Computed values

When ThGa2 [P6/mmm] (+1.5% biaxial strain parallel to (0001)) is calculated with DFT-LDA, the volume is 21.4 Å^3/atom. Measurements on unstrained ThGa2 (P6/mmm) find a volume of 22.17 Å³/atom (diffraction). When Mg3Al2O6 [R3m] is calculated with DFT (PBE) (remark: doubtful: it includes the strain energy of another functional's geometry), the ΔH_f is -2.72 eV/atom. When SnO [Pmn21] (+2% [001] uniaxial strain) is calculated with revPBE+D3(BJ) (remark: doubtful: it relaxed to a cell whose proportions differ from the given one's by over 8%), the CBM effective mass is 0.28 mₑ. When Cr2HfAlN4 [P2/m] is calculated with DFT (PBE), the volume is 9.6 Å^3/atom. When Nb3HfO8 [Imm2] is calculated with DFT (PBE), the electronic DOS in a window of about ±0.4 eV centered on the Fermi energy is 0.272 states/eV per atom. We ran PET-OMat-S (machine-learned potential) on ordered ZnS0.5Se0.5 [P3m1] (-1.5% [11-20] uniaxial strain) and found that its strain-induced change in total energy is 1.253 meV/atom and its uniaxial stress (tension positive) is -1.238 GPa. We ran MACE-MPA-0 (machine-learned potential) on NiCu3As2 [P-4m2] and found that its volume is 14.1 Å^3/atom. When a sheet of Ga3P2N is calculated with DFT (r2SCAN), the IP is 5.07 eV. When Bi2ScAlO6 [P4/mmm] is calculated with DFT (PBEsol) (remark: without LO-TO splitting), the highest-frequency Γ mode without LO–TO splitting is 787 cm^-1. When RbLiSO4 [P63] is calculated with DFT (PBE), the volume is 15.7 Å^3/atom. When RbLiSO4 (P21/c) is measured, the volume is 15.06 Å³/atom (diffraction). We ran PBEsol+SOC on In3GaPSb2As [Pmm2] (-3% [001] uniaxial strain) and found that its calculated bandgap energy is 0.00 eV. When BaSrTi2O6 [P4/mmm] is calculated with DFT (PBE), the ΔH_f is -3.08 eV/atom.